BLYP gives Th3P4-type La3Se4 a unit-cell parameter a of 9.310 angstrom. Measurements on La3Se4 (I-43d) find a = 9.06 Å (diffraction). DFT-PBEsol predicts that NaAlGe (P4/nmm, no. 129) has a unit-cell parameter a of 4.141 angstrom and a c of 7.359 angstrom. When NaAlGe (P4/nmm) is measured, a = 4.164, c = 7.427 Å (diffraction). B3LYP predicts that zinc-blende HgSe (F-43m) has a unit-cell parameter a of 6.304 angstrom. Experiment gives it a = 6.07 Å (zinc blende, 300 K). hybrid DFT (HSE06) predicts that AsSeI (P21/c, no. 14) has a unit-cell parameter a of 9.694 angstrom, a unit-cell edge length b of 4.322 angstrom, a c of 13.894 angstrom and a beta of 134.75 °. LAK gives Li3Al2 (R-3m, no. 166) a unit-cell parameter a of 4.441 angstrom and a c of 14.017 angstrom. In the lab, Li3Al2 (R-3m) shows a = 4.482, c = 14.18 Å (powder X-ray diffraction). PBE+D3 gives rock-salt potassium bromide a unit-cell parameter a of 6.565 angstrom. In the lab, KBr (Fm-3m) shows a = 6.58 Å (rock-salt, powder X-ray diffraction). BLYP predicts that Ni2B (dinickel boride) (I4/mcm, no. 140) has a unit-cell parameter a of 5.021 angstrom and a c of 4.382 angstrom. Experiment gives it a = 4.99, c = 4.245 Å (CuAl2 type (C16), X-ray diffraction). B3LYP gives monoclinic boron sulfide (P21/c, no. 14) (remark: it relaxed far from the starting structure) a unit-cell parameter a of 8.516 angstrom, a unit-cell edge length b of 10.948 angstrom, a c of 22.688 angstrom and a beta of 66.44 °. B3LYP predicts that tetragonal pentamolybdenum trisilicide has a unit-cell parameter a of 9.704 angstrom and a c of 4.938 angstrom. Experimentally, it has a = 9.642, c = 4.905 Å (W5Si3 type). PBE0 predicts that Lu5In3 (P63/mcm, no. 193) has a unit-cell parameter a of 8.862 angstrom and a c of 6.443 angstrom. DFT-PBEsol predicts that CeRu2Si2 (I4/mmm, no. 139) has a unit-cell parameter a of 4.154 angstrom and a c of 9.599 angstrom. Experimentally, it has a = 4.185, c = 9.794 Å (diffraction). r²SCAN+D4 predicts that Rb2Zn3(SeO3)4 (P21/c, no. 14) has a unit-cell parameter a of 14.083 angstrom, a unit-cell edge length b of 6.999 angstrom, a c of 14.644 angstrom and a beta of 94.33 °.